DFT results

ScAgAl (Amm2) / r2SCAN / V/N: 19 Å3/atom
Ba6SSe3Te2 (C2/m) / r2SCAN / V/N: 39 Å3/atom
ZnInPTe (R3m) / PBEsol / V/N: 27 Å3/atom
Lu2Ti2O7 (lutetium dititanate) (C2/m), uniaxial strain ∥ [001]: +1.5% / r2SCAN / V/N: 14 Å3/atom
Ra2LaBiO6 (R-3) / r2SCAN / V/N: 18 Å3/atom
VRhSb (F-43m), pressure: 7.5 GPa / TM / V/N: 17 Å3/atom
TlGaSSe (C2/m), uniaxial strain ∥ [100]: +3% / rVV10 / V/N: 26 Å3/atom
BeMg3Se4 (R3m) / CAM-B3LYP+SOC / V/N: 24 Å3/atom
NaAg2InCl6 (R3), -4.5% biaxial strain in the (0001) plane / r2SCAN / V/N: 24 Å3/atom
MoCu4Al (Cmmm) / optB88-vdW / V/N: 13 Å3/atom
MgZrAg (P63/mmc) / BLYP / V/N: 21 Å3/atom
RbNaPtC2 (P3m1) / r2SCAN / V/N: 23 Å3/atom
MgNbSb (P4/nmm) / rev-vdW-DF2 / V/N: 21 Å3/atom
stibnite Sb2S3 (Pnma), +1.5% biaxial strain in the (001) plane / r²SCAN+D4 / V/N: 25 Å3/atom; vs observed: unstrained Sb2S3 (Pnma): volume 24.22 Å³/atom (128 K, diffraction)
MgTiO3 (C2/m) / PBEsol / V/N: 11 Å3/atom; vs observed: MgTiO3 (R-3): volume 10.25 Å³/atom (diffraction)
HfTi2GeC4 (P3m1) / PBEsol / V/N: 13 Å3/atom
SrH2CaO2BrCl (Cm) / MACE-MPA-0 (machine-learned potential) / V/N: 20 Å3/atom
Ba2Cu2STeSe (Cm) / PBEsol / V/N: 25 Å3/atom
Ag2ZnSiSe4 (I-4) / PBEsol / V/N: 23 Å3/atom
Ge2BiSbSe5 (Cm), -0.5% uniaxial strain along [100] / SevenNet-0 (machine-learned potential) / V/N: 28 Å3/atom
HfMoSi2C4 (P3m1), under biaxial strain of +2% in the (0001) plane / HSE06 / V/N: 13 Å3/atom
RuCuGaAl (F-43m) / LDA / V/N: 13 Å3/atom
alpha-lithia, uniaxial strain ∥ [111]: +1.5% / LDA / V/N: 8 Å3/atom; vs observed: unstrained Li2O (Fm-3m): volume 8.18 Å³/atom (diffraction)
YAgOTe (R-3m) / AM05 / V/N: 20 Å3/atom
cubic BaZrO3 (Pm-3m) / SevenNet-0 (machine-learned potential) / V/N: 15 Å3/atom; vs observed: volume 14.73 Å³/atom (diffraction)
NiSbAs (Pmn21) / LDA / V/N: 18 Å3/atom
SrCaZnGa (Amm2) / LDA / V/N: 26 Å3/atom
Zr2Fe2Al (Immm), uniaxial strain ∥ [100]: +1.5% / HSE06 / V/N: 16 Å3/atom
KLiMgTe2 (P3m1) / HSE06 / V/N: 32 Å3/atom
RbKTe (P4/nmm) / PBEsol / V/N: 43 Å3/atom
GaAl2P2As (P3m1), under biaxial strain of +0.75% in the (0001) plane / PBEsol / V/N: 21 Å3/atom
stannite copper cadmium germanium sulfide / vdW-DF3-opt1 / V/N: 20 Å3/atom; vs observed: Cu2CdGeS4 (Pmn21): volume 19.85 Å³/atom (diffraction)